Calculated properties

Formula  Symmetry  System  expt.  Theory  Remark  Maximum zone-center phonon frequency (no LO-TO splitting) [cm^-1]
Ge2ZrNbO6  Pmm2  -  -  SevenNet-l3i5 (machine-learned potential)  without LO-TO splitting  625
trigonal S4SnTi  P-3m1, No. 164  -  -  LDA  without LO-TO splitting  376
tetragonal niobium nitride  I41md, No. 109  -  -  PBEsol  without LO-TO splitting  587
hexagonal Co3Ge2SiZr3  P-62m, No. 189  -  -  PET-OMat-S (machine-learned potential)  without LO-TO splitting  329
rhombohedral CsLaS2  R-3m, No. 166  -  -  PET-OMAD-S (machine-learned potential)  without LO-TO splitting  221
orthorhombic F3LiZn  Pnma, No. 62  -  -  PBEsol  without LO-TO splitting  500
rhombohedral zinc germanium nitride  R3m, No. 160  under 6 GPa pressure  ZnGeN2 (Pna21) at ambient pressure: highest zone-centre phonon = 785.9 cm⁻¹ (single crystal, polarized micro-Raman)  PET-OMAD-S+D3(BJ) (machine-learned potential)  without LO-TO splitting  806
trigonal ordered TlTe0.125S0.375Se0.5  P3m1, No. 156  -  -  MACE-MPA-0+D3(BJ) (machine-learned potential)  without LO-TO splitting  229
trigonal MoSeTe  P-3m1, No. 164  (0001) biaxial strain, ε_∥ = +3%, ε_⊥ = 0  -  PBE+D3(BJ)  without LO-TO splitting  313
2H-WSe2  P63/mmc  +1% biaxial strain in the (0001) plane  unstrained WSe2 (P63/mmc): highest zone-centre phonon = 310 cm⁻¹ (resonant Raman scattering)  PBE+D3(BJ)  without LO-TO splitting  304
cubic zirconia  -  under 4 GPa pressure  ZrO2 (monoclinic, P21/c) at ambient pressure: highest zone-centre phonon = 753 cm⁻¹ (powder, Raman spectroscopy)  rigid-ion Morse (force field)  without LO-TO splitting  728
SrLaInO4  I4mm  -  -  MACE-MPA-0 (machine-learned potential)  without LO-TO splitting  666